Calculated properties

* IrRuNi2Si2 [P4mm]: TPSS magnetic moment 0.12 μB/atom
* MgK2BrClI2 [Immm, no. 71]: r2SCAN+D4 calculated band gap 4.18 eV
* AlB5P5As [Pm]: r²SCAN volume 13.4 Å³/atom
* HRhS2 [Pmn21], +1% biaxial strain in the (010) plane: HSE06+D3 (remark: without LO-TO splitting) highest zone-center phonon 2676 cm-1
* NbWGe2 [P-6m2, no. 187]: r2SCAN+SOC formation energy 0.02 eV/atom
* Li2O [Fm-3m, no. 225], uniaxial strain ε = +3% along [001]: HSE volume 8.1 Å³/atom [lab value: unstrained Li2O (Fm-3m): volume 8.22 Å³/atom (diffraction)]
* SnInCu2Ag2 [I4mm, no. 107], in the Pd2Cu2InSn lattice: r²SCAN (remark: without LO-TO splitting) highest zone-center phonon 214 cm-1
* MnWB4 [Immm]: HSE (remark: doubtful) formation energy -0.18 eV/atom